Computed values

* Mg14SnSb (space group Amm2), neutral Sn antisite on the Mg site (site 1 of 7), 32-atom simulation cell, with respect to the elemental phases: GGA-PBEsol (remark: doubtful) formation energy -0.3 eV
* InGaS2 (space group R3m), 2D sheet, 1L: PBE+D3(BJ) cleavage energy 0.3 J/m2
* GaAl3N4 (space group P3m1), (11-20) surface, 7.9 Å film: GGA-PBE surface energy 2.1 J/m2
* KFe2As2 (space group I4/mmm), (101)-oriented surface, 7.2 Å thick layer: GGA-PBE magnetic moment 0.7 μB/atom
* TiO2 (titanium dioxide) (space group Pnma), (001)-oriented surface, 18.0 Å thick layer: LAK ionization potential 6.9 eV [experimental value: TiO2 (P42/mnm): ionisation energy = 7.57 eV (single crystal, (001) face, UPS work function plus XPS valence-band edge)]
* ZnTe (zinc telluride) (space group P6_422), (10-10)-oriented surface, 9.9 Å thick layer: HSE06@PBE computed smallest direct gap 1.599 eV [experimental value: bulk ZnTe (F-43m): band gap = 2.26 eV]
* AlBN2 (space group P3m1): GGA-PBE volume 8 Å³/atom
* BP (boron phosphide) (space group P6_3/mmc), 2D sheet, 1L: HSE06 ionization potential 5.4 eV
* Ti2SiGe (space group P-6m2), (010)-oriented surface, 3.5 Å thick layer: GGA-PBEsol mean distance to the nearest neighbour 2.477 Å, distance between the film's outermost nuclei 2.021 Å, shortest distance between two atoms 2.466 Å
* Sr4SeS3 (space group Pm-3m): r²SCAN volume 28 Å³/atom
* LaFeSi, thin film exposing the (100) face, around 8 Å in thickness, indices relative to the ordered structure's axes, outermost La exchanged for Y: GGA-PBEsol magnetic moment 0.4 μB/atom
* NaLiC2 (space group Imm2): PET-MAD-S 1.6 (machine-learned potential) energy of mixing from LiC and NaC in the Immm structure 61.25 meV/atom
* InGa3Al2N6 (space group P3m1), neutral N vacancy (site 1 of 6), 36 atoms/cell: GGA-PBEsol net spin moment of the cell 0.991 μB, largest spin moment on one atom 0.151 μB
* Ti2Mo3 (space group C2/m), (100)-oriented surface, 6.3 Å thick layer: GGA-PBEsol density of states within about 0.2 eV of the Fermi level 1.278 states/eV per atom
* CoAg (space group P-6m2): MACE-MPA-0 (machine-learned potential) (remark: without LO-TO splitting) highest zone-center phonon 189 cm-1
* La2Co3 (space group Cmce), Fe on the Co site (site 1 of 2), 16.7% Fe doping: r2SCAN+rVV10 density of states within about 0.4 eV of the Fermi level 0.847 states/eV per atom, spin polarisation near the Fermi level -20.37 %, net spin moment of the cell 7.543 μB, largest spin moment on one atom 2.627 μB
* TaNbAsP (space group Imm2): GGA-PBE density of states within about 0.2 eV of the Fermi level 0.161 states/eV per atom, mean Fermi velocity 3.524 10⁵ m/s
* CoAuSi2 (space group Pmn2_1): r2SCAN+rVV10 density of states within about 0.2 eV of the Fermi level 0.317 states/eV per atom
* Zr3VN4 (space group P4/mmm), Pb on the vanadium site, 1 of 4 replaced: GGA-PBE lattice constant a 4.572 Å, lattice constant c 4.583 Å, mean distance from the doped site to its 6 nearest neighbours 2.495 Å, change in volume per atom 3.472 %
* Al2InGaN4 (space group Pm): HSE03 computed band gap 2.7 eV
* Ga2NP (space group P3m1), (11-20)-oriented surface, 5.3 Å thick layer: GGA-PBEsol electron affinity 4.4 eV
* ReRuB4 (space group P-6m2), neutral B vacancy (site 1 of 2), 24 atoms/cell: LDA density of states within about 0.4 eV of the Fermi level 0.289 states/eV per atom
* CoAl (cobalt aluminide) (space group P4/mmm), Zn on the Al site, biaxial ε∥ = -0.5% on (001), doping level 1/16: GGA-PBE density of states within about 0.4 eV of the Fermi level 0.423 states/eV per atom
* Ge3Si3N8 (space group P-6), Bi on the Ge site, 1 of 6 replaced: r2SCAN+rVV10 (remark: doubtful: it includes the strain energy of another functional's geometry) substitution energy 5.4 eV
* Ru5Pt (space group Pmmn): r²SCAN density of states within about 0.4 eV of the Fermi level 0.922 states/eV per atom
* Mg4Ag5Cd (space group P4/mmm), In substituting for Mg (site 1 of 2), 25% In: r²SCAN density of states within about 0.4 eV of the Fermi level 0.245 states/eV per atom
* W3Ag (space group Cmmm), (010)-oriented surface, 6.6 Å thick layer: GGA-PBE (remark: doubtful: it includes the strain energy of another functional's geometry) surface energy 2.4 J/m2
* 1T-tin diselenide (space group P-3m1): MACE-MPA-0+D3(BJ) (machine-learned potential) volume 26 Å³/atom [experimental value: volume = 25.64 Å³/atom (diffraction)]
* Fe2SeTe (space group Pmmn), (100) surface, 7.8 Å film: GGA-PBEsol spin polarisation near the Fermi level -32.09 %, largest spin moment on one atom 1.303 μB
* Sr2HfTiO6 (space group I4/m), (100)-oriented surface, 8.5 Å thick layer: GGA-PBE mean distance to the nearest neighbour 2.053 Å, distance between the film's outermost nuclei 7.698 Å, shortest distance between two atoms 1.766 Å
* W3Fe3Ge2 (space group Pmmm): rSCAN density of states within about 0.4 eV of the Fermi level 0.569 states/eV per atom, spin polarisation near the Fermi level -6.92 %, largest spin moment on one atom 2.724 μB
* Al4PAs2Sb (space group P3m1): PET-MAD-S 1.6 (machine-learned potential) volume 24 Å³/atom